r²SCAN predicts that HfWO5 [Pm, monoclinic] (remark: doubtful: the cell's symmetry or starting geometry may have kept it from a lower structure) has a calculated smallest direct gap of 2.085 eV.
HSE06@PBE predicts that SnSi2Ge3 [C222, orthorhombic] ((001) biaxial strain, ε = -1%) has a calculated smallest direct gap of 0.814 eV.
PBE0@PBE predicts that W2Mo2Se7Te [Pm, monoclinic] ((001) biaxial strain, ε = +1%) has a calculated smallest direct gap of 2.199 eV.
LAK predicts that La3Ti2N3O4 [I-4m2, tetragonal] has a calculated smallest direct gap of 1.579 eV.
PBE0@PBE gives hafnium silicate [Cmmm, orthorhombic] ((001) biaxial strain, ε = -3%) a calculated smallest direct gap of 4.678 eV.
GGA-PBEsol predicts that a free-standing 2D crystal of GeBi2Te4 (biaxially strained in plane by +1.5%) (remark: doubtful: the gap is so narrow that the bands may be crossed or inverted) has a calculated smallest direct gap of 0.465 eV.
HSE06@PBE predicts that aluminum antimonate [P3_121, trigonal] ((0001) biaxial strain, ε = -3%) has a calculated smallest direct gap of 4.473 eV.
PBE+D3 gives MgSn3O4 [Cm, monoclinic] ([001] axis strained uniaxially by +1.2%) a calculated smallest direct gap of 1.389 eV.
r2SCAN+D3(BJ) predicts that β-tetraphosphorus pentasulfide (applied [100]–[010] shear of +5.4%) has a calculated smallest direct gap of 2.474 eV.
HSE06@PBE predicts that TaNbO5 [Pm, monoclinic] (4.5 GPa) has a calculated smallest direct gap of 4.484 eV.
GGA-PBE gives cubic potassium niobate ((001) biaxial strain, ε = -1%) a calculated smallest direct gap of 2.231 eV.
LDA predicts that a free-standing 2D crystal of Ga4SeS3 (uniaxial strain of +0.8% in the sheet plane, transverse to the shortest primitive vector) has a calculated smallest direct gap of 2.441 eV.
r2SCAN+rVV10 predicts that In5P3As2 [R3m] (at 1.5 GPa) has a calculated smallest direct gap of 0.719 eV. Measurements on In5P3As2 (alloy, F-43m) find a band gap of 0.93 eV (film, 4 K, photoluminescence).
HSE06@PBE gives LiMgAs [Pnma, orthorhombic] a calculated smallest direct gap of 1.983 eV.
HSE06@PBE predicts that tin disulfide [I-42d, tetragonal] has a calculated smallest direct gap of 2.841 eV. In experiments on SnS2 (CdI2 type, P-3m1), the smallest direct gap is 2.88 eV (single crystal, forbidden direct transitions, optical absorption).
HSE06@PBE gives MgGeO3 [C2/m] a calculated smallest direct gap of 4.489 eV. In experiments on MgGeO3 (Pbca), the optical gap is 5.68 eV (polycrystal, 295 K, diffuse reflectance).